DFT results

GdCuAs₂ in P4/nmm, no. 129; r²SCAN+D4; net moment 1.7 μB per atom
NbRh in P4/mmm, no. 123; optB88-vdW; energy of formation -0.4 eV per atom
Pb₂HfTiO₆ in P4/mmm, no. 123; r²SCAN (remark: doubtful); mean electron mass 0.80 electron masses
Ge7Si in Cmm2, +2% biaxial strain in the (001) plane; GGA-PBEsol; energy relative to the unstrained cell 8.676 meV/atom; mean in-plane stress, positive in tension 2.985 GPa
Sn₂S₃O₁₂ in R3̄, no. 148, (0001) in-plane biaxial strain of -1%; rev-vdW-DF2; volume 14 Å³ per atom
ordered W₀.₈Mo₀.₂ in R3̄m, no. 166, (0001) in-plane biaxial strain of -1%; GGA-PBEsol; strain normal to the (0001) plane 0.897 %
Pb₃SnTi₂O₉ in P4mm, no. 99; GGA-PBE; volume 15 Å³ per atom
ordered Ge₀.₂₅Si₀.₇₅O₂ in C2, no. 5, +1.6% strain along the [010] axis, no transverse cell relaxation; r²SCAN; hole mass (harmonic mean over directions) 2.398 m_e; energy relative to the unstrained cell 0.322 meV/atom; uniaxial stress, positive in tension 0.802 GPa
AsGa2AlN4 in Pm; GGA-PBE; lowest optical phonon at the zone centre (negative if imaginary) 97.38 cm⁻¹
RuFe3Si4 in R3, -0.5% biaxial strain in the (0001) plane; GGA-PBEsol; volume 11 Å³ per atom
ScB₃N₄ in Imm2, no. 44; vdW-DF-C09; density of states within about 0.2 eV of the Fermi level 0.188 states/eV per atom
Ce₂BiO₂ in I4/mmm, no. 139; SCAN (remark: doubtful: it includes the strain energy of another functional's geometry); energy of formation -2.9 eV per atom
ordered Ta₀.₆Nb₀.₄N in Cm, no. 8; LDA; density of states within about 0.2 eV of the Fermi level 0.068 states/eV per atom
PbSnHfNbO₆ in F4̄3m, no. 216; vdW-DF2 (remark: doubtful: it includes the strain energy of another functional's geometry); energy of formation -2.5 eV per atom
BaSrZrSnO6 in F-43m, +3% uniaxial strain along [001]; GGA-PBEsol; energy relative to the unstrained cell 9.573 meV/atom; uniaxial stress, positive in tension 6.984 GPa
MgCd₂ZnTe₄ in P3m1, no. 156; PBE0; calculated band gap 2.5 eV
MgCo₆Ge₆ in P6/mmm, no. 191, (0001) in-plane biaxial strain of +1.5%; GGA-PBEsol; volume 13 Å³ per atom [observed: unstrained MgCo6Ge6 (P6/mmm): volume 13.27 Å³/atom (diffraction)]
antifluorite Mg₂Sn in Fm3̄m, no. 225; vdW-DF-C09; volume 26 Å³ per atom [observed: volume 25.73 Å³/atom (diffraction)]
Ruddlesden-Popper Sr2TiO4 in I4/mmm, +2% biaxial strain in the (110) plane, other dimensions held; PW91 (remark: doubtful); mean electron mass 0.63 electron masses
WMo₃Se₃Te₅ in Pm, no. 6, (001) in-plane biaxial strain of -3%; r²SCAN; density of states within about 0.4 eV of the Fermi level 0.250 states/eV per atom
ordered Ta₀.₅Nb₀.₅N in P6̄, no. 174; GGA-PBE (remark: doubtful: it includes the strain energy of another functional's geometry); energy of formation -1.2 eV per atom
B2 PtAl in Pm-3m; optB88-vdW; density of states within about 0.2 eV of the Fermi level 0.327 states/eV per atom; mean Fermi velocity 10.45 10⁵ m/s
gray antimony (Sb), pressurized to 6 GPa; GGA-PBE; volume 28 Å³ per atom [observed: Sb (R-3m) at ambient pressure: volume 30.21 Å³/atom (299 K, diffraction)]
MoSeTe in P6₃mc, no. 186, pressurized to 8 GPa; HSE06@PBE; calculated smallest direct gap 1.641 eV